Calculated properties

When HoBiO<sub>3</sub> (R3c) is calculated with r2SCAN, the formation energy is -2.57 eV per atom.
We ran r2SCAN on MgHg<sub>2</sub>CdTe<sub>4</sub> (I-42m) and found that its bulk modulus is 39 GPa.
When Li<sub>2</sub>SrBr<sub>4</sub> (C2/m) is calculated with Boltzmann equation in r²SCAN+rVV10, the mean width of the phonons, as a share of their frequency, at 300 K by the Boltzmann equation in r2SCAN is 4.91 %.
We ran G0W0@r²SCAN on GaSn<sub>2</sub>Bi (R3m) and found that its lifetime of electrons at 2 eV by G0W0 is 19.2 fs, its inelastic mean free path of electrons at 2 eV by G0W0 is 12.9 nm, its inelastic mean free path of electrons at 5 eV by G0W0 is 2.5 nm, its lifetime of holes at 2 eV by G0W0 is 12.0 fs and its inelastic mean free path of holes at 2 eV by G0W0 is 6.6 nm.
We ran r²SCAN+rVV10 on BaMg<sub>2</sub>S<sub>3</sub> (Immm) and found that its density is 3.41 g/cm³, its energy above competing phases is 25 meV/atom and its cohesive energy is 4.44 eV/atom.
We ran HSE06 on BaSr<sub>2</sub>Ti<sub>2</sub>O<sub>7</sub> (I4/mmm) and found that its calculated least direct gap is 3.57 eV, its calculated band gap with spin-orbit coupling is 3.38 eV, its density is 5.46 g/cm³ and its energy above competing phases is 12 meV/atom.
We ran r2SCAN on La3Te (Pnma) and found that its bulk modulus is 38 GPa.
We ran r2SCAN on orthorhombic disilver sulfate and found that its shear modulus is 11 GPa and its Young's modulus is 31 GPa.
In the lab, LaOS (Cmce) shows an optical gap of 2.56 eV (the onset of absorption within the sulphur pairs, at an unstated temperature, by diffuse reflectance, on a powder). When LaOS (Cmce) is calculated with an optimally tuned hybrid with spin-orbit coupling, the calculated band gap is 3.06 eV.
We ran a photodiode's simulation (drift-diffusion, with HSE06's gap and AMSET on r²SCAN's bands) on barium triselenide (P-42<sub>1</sub>m) and found that its photodiode bandwidth is 8.50 GHz, its bandwidth-efficiency product is 8.50 GHz, its saturation current density is 1475.0 A/cm² and its quantum efficiency at 405 nm is 100 %.
We ran r²SCAN+U on RaCuCdF<sub>7</sub> (P2<sub>1</sub>/c) and found that its bulk modulus is 60 GPa.
When MgGa2SnN4 (Pc) is calculated with r²SCAN+rVV10, the formation energy is -0.62 eV per atom.
When YMoN<sub>3</sub> (C2/c) (start: r²SCAN) is calculated with GW (G0W0@r²SCAN), the calculated band gap is 3.09 eV.
We ran G0W0@r²SCAN on ScSI (Pmmn) and found that its electrons' onset of fast impact ionisation by G0W0 is 5.85 eV, its calculated band gap by G0W0, as the ionisation rates use it is 3.37 eV, its holes' onset of fast impact ionisation by G0W0 is 11.7 eV and its lifetime of electrons 15 eV above the conduction bottom by G0W0 is 0.59 fs.
We ran HSE06+D3 on Ag<sub>2</sub>SnSe<sub>2</sub>S (Cmc2<sub>1</sub>) and found that its magnetic moment is 0.00 μB per atom.
We ran PBEsol on InZr<sub>2</sub>Te<sub>4</sub> (P2/m) and found that its formation energy is -0.73 eV per atom.